First-principles data

| Compound | Space group | System | Functional | Remark | Result | observed |
|---|---|---|---|---|---|---|
| Cs3InF6 | I4/mmm | - | DFT-r2SCAN | - | atomic volume 23 Å3/atom | - |
| Ca2SnBiO6 | R3 | - | MACE-MPA-0 (machine-learned potential) | - | lowest zone-centre optic mode frequency (negative when imaginary) 141.3 cm^-1 | - |
| Hf4FeCu3 | Pmmm | under biaxial strain of +1.6% in the (001) plane | PET-OMat-S (machine-learned potential) | - | atomic volume 17 Å3/atom | - |
| CsCl-type RuSi | - | - | PET-OMat-S (machine-learned potential) | - | atomic volume 13 Å3/atom | - |
| NiAs-type ScTe | - | shear strain of +0.75% between the [1-100] and [11-20] directions | DFT-PBEsol | - | computed VBM–CBM gap 0.0 eV | - |
| C28H24N2O4S4 | P-1 | at 3 GPa | r²SCAN+D3(BJ) | - | atomic volume 9 Å3/atom | C28H24N2O4S4 (P-1) at ambient pressure: volume 10.78 Å³/atom (296 K, diffraction) |
| LaCoH6 | R-3m | - | DFT-r2SCAN | - | computed VBM–CBM gap 2.1 eV | - |
| V5Te2 | I4/mmm | in the V5Se2 lattice | DFT (LDA) | - | average DOS within approximately ±0.2 eV of the Fermi level 0.909 states/eV per atom | - |
| Hf4AuGeC2 | P-6m2 | - | DFT-HSE06 | - | computed VBM–CBM gap 0.0 eV | - |
| Ba2LaSbO6 | Fm-3m | - | DFT-HSE06 | - | computed lowest direct bandgap 5.902 eV | - |
| Lu3O4Br | P4/mmm | - | DFT-r2SCAN | doubtful: the cell is unstable against strain in DFT | single-crystal elastic constant C44 3.24 GPa; ν_H 0.324 | - |
| CaAu3Ni2 | P6/mmm | - | DFT-PBEsol | - | average DOS within approximately ±0.2 eV of the Fermi level 0.614 states/eV per atom; spin polarization P close to the Fermi level -17.48 %; G_VRH 53.40 GPa; E_VRH 141.1 GPa; single-crystal elastic constant C11 190.0 GPa; single-crystal elastic constant C12 97.46 GPa | - |
| Fe4IrAl5 | P4/mmm | +1.6% biaxial strain parallel to (001), zero out-of-plane strain | PET-OMat-S (machine-learned potential) | - | E_strain 7.228 meV/atom; mean in-plane stress σ_∥ (positive = tensile) 5.638 GPa | - |
| Mo3Pd | Pm-3n | in the Nb3Pd lattice | SevenNet-0 (machine-learned potential) | - | bulk modulus K 150 GPa | - |
| Nb10Pb7 | P-31m | -2.4% biaxial strain in the (0001) plane | DFT-r2SCAN | - | atomic volume 21 Å3/atom | - |
| FeAu | P4/mmm | - | r²SCAN+rVV10 | - | average DOS within approximately ±0.2 eV of the Fermi level 0.556 states/eV per atom; average Fermi velocity 5.127 10⁵ m/s; spin polarization P close to the Fermi level -56.76 %; max. atomic spin moment m_s 3.186 Bohr magnetons | FeAu (P4/mmm): ordered moment 2.5 μB (film, for Fe) |
| MoFe3B4 | Pm | - | DFT-r2SCAN | - | atomic volume 9 Å3/atom | - |
| Sr2MgGa3 | Cm | - | MACE-MPA-0 (machine-learned potential) | - | E_f -0.4 eV/atom | - |
| ordered Sn0.25Ge0.5Si0.25Se2 | P-4 | +1% biaxial strain parallel to (100), zero out-of-plane strain | MACE-MPA-0 (machine-learned potential) | - | E_strain 0.834 meV/atom; mean in-plane stress σ_∥ (positive = tensile) 0.440 GPa | - |
| CaLaFe4Pb4 | P4/mmm | - | DFT-PBEsol | - | average DOS within approximately ±0.2 eV of the Fermi level 0.758 states/eV per atom; spin polarization P close to the Fermi level -15.95 %; max. atomic spin moment m_s 2.621 Bohr magnetons | - |
| Pb2ZnS3 | Immm | - | DFT-r2SCAN | - | mass density 6.887 g/cm^3; avg. NN distance r_NN 2.681 angstrom; unit cell dimension a 3.875 angstrom; cell length b 5.855 angstrom; cell length c 12.24 angstrom; average of the 6 shortest interatomic distances from the Zn site 2.674 angstrom | - |
| Hf2TaMoS8 | P3m1 | - | DFT-HSE06 | - | average DOS within approximately ±0.4 eV of the Fermi level 0.234 states/eV per atom | - |
| PdPtNi4B2 | Amm2 | under biaxial strain of +1.6% in the (001) plane | DFT-r2SCAN | - | average DOS within approximately ±0.2 eV of the Fermi level 0.642 states/eV per atom; E_strain 4.699 meV/atom; mean in-plane stress σ_∥ (positive = tensile) 4.527 GPa | - |
| MgZr6Al | Cmmm | Cmmm order | DFT-r2SCAN | - | average DOS within approximately ±0.4 eV of the Fermi level 0.838 states/eV per atom; energy difference ΔE with respect to the P4/mmm ordered configuration -4.314 meV/atom | - |
| PdB2SiO6 | R-3 | - | CHGNet 0.3.0 (machine-learned potential) | without LO-TO splitting | ω_max(Γ) 1057 cm^-1 | - |
| Pd2CuGa | P4/mmm | - | PBEsol+DMFT | - | largest lasting magnetic moment of any d shell in the paramagnetic regime 0.000 Bohr magnetons; maximum instantaneous local moment of a d shell 0.689 Bohr magnetons; mass enhancement m*/m 1.012 | - |
| hR24-WB3 | R-3m | - | DFT-r2SCAN | - | average DOS within approximately ±0.2 eV of the Fermi level 0.094 states/eV per atom | - |
| CO2 | Fm-3m | - | DFT (LDA) | - | average DOS within approximately ±0.2 eV of the Fermi level 0.579 states/eV per atom; average Fermi velocity 4.281 10⁵ m/s; ΔE (vs. Cc phase) 3000 meV/atom | - |
| C10H10O4S2 | P-1 | at 8 GPa | DD-r²SCANH | - | computed VBM–CBM gap 4.4 eV | - |
| Cu3Al5 | Pmmm | - | DFT-HSE06 | - | average DOS within approximately ±0.2 eV of the Fermi level 0.298 states/eV per atom | - |
| SnH4 | C2/c | - | rev-vdW-DF2 | - | atomic volume 15 Å3/atom | - |
| HfZrTi6Ge4 | Amm2 | - | HISS | - | average DOS within approximately ±0.4 eV of the Fermi level 0.745 states/eV per atom | - |